Computed values

PBEsol run on CuRb₅As₂ (R3̄m, rhombohedral) finished: volume = 34 Å³/atom
PBEsol run on Co₂MnB₄ (Immm, orthorhombic), moments aligned ↑↑↓↓ finished: volume = 7 Å³/atom
r2SCAN run on vacancy-ordered double perovskite dipotassium hexabromoosmate, -1% uniaxial deformation along [111] finished: volume = 31 Å³/atom; vs expt.: unstrained K2OsBr6 (Fm-3m): volume = 30.35 Å³/atom (diffraction)
rVV10 run on C₁₀H₁₀Br₂O₂ (Cc, monoclinic), at a pressure of 2 GPa finished: volume = 10 Å³/atom; vs expt.: C10H10Br2O2 (Cc) at ambient pressure: volume = 11.84 Å³/atom (295 K, diffraction)
rev-vdW-DF2 run on MoNb₂S₂Se₄ (P3m1, trigonal) finished: volume = 21 Å³/atom
PBEsol run on WMnMg₂O₆ (P2₁/c, monoclinic), opposite spins on successive (001) layers finished: volume = 10 Å³/atom
rev-vdW-DF2 run on Si₇C₆Ge (R3m, rhombohedral), at a pressure of 1 GPa (remark: doubtful: the cell's symmetry or starting geometry may have kept it from a lower structure) finished: volume = 12 Å³/atom
r2SCAN run on Ti2VPd12 (I4/m) finished: volume = 15 Å³/atom
SCAN run on B2 RuGa (Pm-3m) finished: volume = 13 Å³/atom; vs expt.: volume = 13.64 Å³/atom (diffraction)
PBEsol run on Ga₄AgPd₃Ca₂ (P4̄m2, tetragonal), -0.5% biaxial strain parallel to (001) finished: volume = 19 Å³/atom
r2SCAN+D3(BJ) run on ZnBeSeTe (Pmm2, orthorhombic) finished: volume = 22 Å³/atom
r2SCAN run on Pb₂CaTe₃ (C2/c, monoclinic) finished: volume = 34 Å³/atom
r2SCAN+D3(BJ) run on NbS (P-6m2), +1.5% uniaxial strain along [1-100] finished: volume = 15 Å³/atom; vs expt.: unstrained NbS (P-6m2): volume = 15.55 Å³/atom (diffraction)
r2SCAN run on Al₃PdIr₂Zr₃ (P6̄2m, hexagonal) finished: volume = 17 Å³/atom
PET-MAD-S 1.6 (machine-learned potential) run on silver gallium ditelluride (AgGaTe₂) (Amm2, orthorhombic) finished: volume = 31 Å³/atom; vs expt.: AgGaTe2 (I-42d): volume = 29.51 Å³/atom (diffraction)
rev-vdW-DF2 run on Ag₂SrC₂O₆ (P3̄, trigonal) finished: volume = 14 Å³/atom
MACE-MPA-0 (machine-learned potential) run on Zr₄Si₂CN (P3̄m1, trigonal) finished: volume = 16 Å³/atom
r2SCAN+D3(BJ) run on GaInSSe (R3m, rhombohedral), -0.8% biaxial strain parallel to (0001) finished: volume = 25 Å³/atom
r2SCAN run on In7NP6 (I-4m2) finished: volume = 24 Å³/atom
HISS run on MoV₃Nb₂ (R3̄m, rhombohedral) finished: volume = 15 Å³/atom
PBEsol run on Al₂TiY₃O₉ (P3̄m1, trigonal) finished: volume = 10 Å³/atom
r2SCAN run on platinum (Pt) (Fm3̄m, cubic), -3.6% uniaxial deformation along [001] finished: volume = 15 Å³/atom; vs expt.: unstrained Pt (Fm-3m): volume = 15.08 Å³/atom (diffraction)
PET-OMat-S (machine-learned potential) run on MoV₄Ti (F4̄3m, cubic) finished: volume = 15 Å³/atom
r2SCAN run on Pb₂SeTe (Imma, orthorhombic) finished: volume = 32 Å³/atom